DFT results

crystal & symmetry & system & method & cell volume per atom [Å³ per atom] & lab value \\
\hline
Ta-Nb-W compound TaNb$_{2}$W$_{3}$ & C2/m & - & PET-OMat-S (machine-learned potential) & 17.1 & - \\
Cd-Zn compound CdZn$_{9}$ & Amm2 & - & DFT (r2SCAN) & 15.0 & - \\
MgGeO$_{3}$ & C2/m & -0.75% uniaxial strain along [100] & PET-MAD-S 1.6 (machine-learned potential) & 10.8 & unstrained MgGeO3 (C2/c): volume = 10.88 Å³/atom (293 K, diffraction) \\
GeSiO4 & Fmmm & at 4 GPa & DFT (r2SCAN) & 18.7 & - \\
HfZr3Se8 & P1 & - & AM05 & 22.7 & - \\
MgCoTi2O6 & R3 & under uniaxial strain of +1.2% in the [1-100] direction & PET-OMat-S (machine-learned potential) & 10.6 & - \\
aluminum gallium oxide Al$_{3}$GaO$_{6}$ & R-3 & R-3 order with 50% unlike pairs & MACE-MPA-0 (machine-learned potential) & 9.0 & - \\
double perovskite ScPb$_{2}$SbO$_{6}$ & - & +3% biaxial strain in the (001) plane & SevenNet-l3i5 (machine-learned potential) & 14.3 & - \\
gallium aluminum arsenide Ga$_{3}$AlAs$_{4}$ & Pm & -1% biaxial strain in the (001) plane & DFT-PBEsol & 22.6 & - \\
NaSr2LaTi4O12 & P-42m & -0.8% biaxial strain in the (001) plane & r2SCAN+D3(BJ) & 11.5 & - \\
CaCu5-type YNi$_{5}$ & - & - & DFT-PBE & 13.6 & volume = 13.58 Å³/atom (diffraction) \\
Sc2Ta2Al3GaSi4 & C2 & -1% biaxial strain in the (001) plane & PET-OMat-S (machine-learned potential) & 16.3 & - \\
Al$_{4}$NPAs$_{2}$ & R3m & - & DFT (r2SCAN) & 18.9 & - \\
W3MoO12 & P4/mmm & -1% uniaxial strain along [100] & DFT-PBEsol & 13.6 & - \\
barium titanium niobium oxide Ba$_{2}$TiNbO$_{6}$ & P4/mmm & at 7.5 GPa & AM05 & 12.7 & - \\
alpha-Ti & P63/mmc & at 4 GPa & MACE-MPA-0 (machine-learned potential) & 16.8 & Ti (P63/mmc) at ambient pressure: volume = 17.64 Å³/atom (diffraction) \\
Co2NiRh2CuAl6 & Pmm2 & - & DFT-PBEsol & 12.3 & - \\
Ag-In compound Ag$_{2}$In & Pmm2 & +2.4% biaxial strain in the (100) plane & PET-OMAD-S (machine-learned potential) & 19.2 & - \\
calcium zirconium tantalum oxide CaZrTa$_{2}$O$_{8}$ & C2 & -0.5% biaxial strain in the (100) plane & DFT-PBEsol & 11.5 & - \\
Fe2Co2PtNi3 & Pmm2 & -1.6% uniaxial strain along [100] & EAM (force field) & 11.4 & - \\
vanadium tungsten oxide VWO$_{5}$ & Pmn2$_{1}$ & +2.4% biaxial strain in the (001) plane & DFT-PBEsol & 13.0 & - \\
BiSbS$_{3}$ & Pmc2$_{1}$ & - & DFT-PBE & 26.5 & - \\
SmO & Fm-3m & at 6 GPa & SevenNet-l3i5 (machine-learned potential) & 14.7 & SmO (Fm-3m) at ambient pressure: volume = 15.52 Å³/atom (diffraction) \\
zirconium vanadium carbide Zr$_{3}$VC$_{4}$ & Pm-3m & +2% biaxial strain in the (110) plane & DFT (r2SCAN) & 12.5 & - \\